* PbZn2SeTe2 (Cm): HISS theoretical bandgap 1.6 eV
* Mg2TiAl (P4/mmm): HSE06 theoretical bandgap 0.0 eV
* Rb4SSe (R-3m): r2SCAN-L theoretical bandgap 2.0 eV
* BaBi (C2/m): sX-LDA theoretical bandgap 0.0 eV
* ZrPtSe2Te2 (C2/m): HSE12 theoretical bandgap 0.0 eV
* Nb2W2CN3 (Pmm2), same cell size and shape as V2W2CN3: HSE03 theoretical bandgap 0.0 eV
* TiMo5Pt2 (P-4m2): LDA theoretical bandgap 0.0 eV
* MoSi2-type Au2Al (I4/mmm), biaxially strained by +1% in the (001) plane, cell otherwise fixed: HSE06 theoretical bandgap 0.0 eV; vs observed: unstrained Au2Al (phase not stated): band gap = 0 eV (metallic, no gap)
* CuCo2Al3 (P4/mmm): HISS theoretical bandgap 0.0 eV
* MgCu2Ga (P4/mmm), +2.4% shear strain between [100] and [001]: r²SCAN theoretical bandgap 0.0 eV
* NbAs (P-6m2): r²SCAN theoretical bandgap 0.0 eV; vs observed: NbAs (I41md): band gap = 0 eV (metallic, no gap)
* CsNdS2 (P63/mmc), at 1 GPa: PBEsol+SOC theoretical bandgap 0.0 eV
* CdZnTe2 (P-4m2): vdW-DF-C09 theoretical bandgap 0.9 eV
* HfAuIn (F-43m), -1% biaxial strain parallel to (001): LDA theoretical bandgap 0.4 eV
* Ir2Ni (P-3m1): PBEsol+DMFT theoretical bandgap 0.0 eV
* beta-Li3Sb, applied [110]–[001] shear of +2.4%: PBEsol theoretical bandgap 0.7 eV; vs observed: unstrained Li3Sb (β, Fm-3m): band gap = 1.25 eV
* BaCa2Br6 (P-31m): HSE06 theoretical bandgap 5.9 eV
* BaCu2S2 (P-3m1): DD-RSH-CAM theoretical bandgap 2.5 eV; vs observed: BaCu2S2 (phase not stated): band gap = 2.3 eV
* Sr2CoZnO2Se2 (P3m1): LDA+U (remark: not the ground state) theoretical bandgap 1.2 eV
* rhombohedral Se (R-3), at 2 gigapascals: DD-PBE0 theoretical bandgap 1.6 eV; vs observed: Se (rhombohedral (Se6 rings), R-3) at ambient pressure: band gap = 1.9 eV
* ordered Cd0.25Zn0.75Se (P3m1): AM05 theoretical bandgap 0.8 eV; vs observed: Cd0.25Zn0.75Se (alloy, F-43m): band gap = 2.46 eV (film, 15 K, photoluminescence)
* Li5Se (P-62m): HISS theoretical bandgap 0.0 eV
* SiSSe (Ima2), +1% biaxial strain parallel to (010): B1WC theoretical bandgap 3.6 eV
* ordered Hg0.5Mg0.5Se (Pmc21), biaxially strained by +3.6% in the (001) plane, cell otherwise fixed: r2SCAN0 theoretical bandgap 2.3 eV
* Zr2NiIn (P4/mmm): HSE06 theoretical bandgap 0.0 eV
* B3 BeS, -0.5% biaxial strain parallel to (111): QSGW theoretical bandgap 5.0 eV; vs observed: unstrained BeS (F-43m): band gap = 5.5 eV
* TaAgAl2 (P4/mmm): r²SCAN theoretical bandgap 0.0 eV
* KMg4SbBi2 (P4/mmm), +2.4% uniaxial strain parallel to [001]: r²SCAN theoretical bandgap 1.1 eV
* ordered Cd0.5Zn0.5S0.5Se0.5 (R3m): HSE06 theoretical bandgap 2.2 eV; vs observed: Cd0.5Zn0.5S0.5Se0.5 (wurtzite, P63mc): band gap = 2.43 eV (film, 300 K, optical transmission)
* Ag2SnSe2Te (Cmc21): HISS+SOC theoretical bandgap 0.9 eV
* 3R-CuGaO2, -0.5% biaxial strain parallel to (10-10): r2SCAN50 theoretical bandgap 5.9 eV; vs observed: unstrained CuGaO2 (R-3m): band gap = 2.55 eV (powder, optical absorption)
* RbLi2F3 (Immm): DD-r2SCANH+SOC theoretical bandgap 13.2 eV